Calculated properties

- WAl4 (space group Cm): vdW-DF-cx energy of formation -0.14 eV per atom
- yttrium iron garnet (Y3Fe5O12): r2SCAN meta-GGA isotropic shear modulus 75.3 GPa, isotropic Young's modulus 196 GPa, isotropic Poisson's ratio 0.302, elastic constant C11 267 GPa, elastic constant C12 114 GPa, elastic constant C13 114 GPa [measured: shear modulus = 78.33 GPa (garnet, 293 K, Hill average of single-crystal elastic constants, ultrasonic pulse), Young's modulus = 200.5 GPa (polycrystal, 295 K), Poisson's ratio = 0.292 (garnet, 296 K, Hill average of single-crystal stiffnesses), C11 = 268 GPa (garnet, 298 K), C12 = 110.6 GPa (298 K, ultrasonic velocities)]
- rock-salt vanadium(II) oxide (space group Fm-3m): r2SCAN+D3 (remark: in its own antiferromagnetic order) net moment 0.00 μB per atom
- pyrite iron disulphide: rVV10 spin moment of Fe 0.00 μB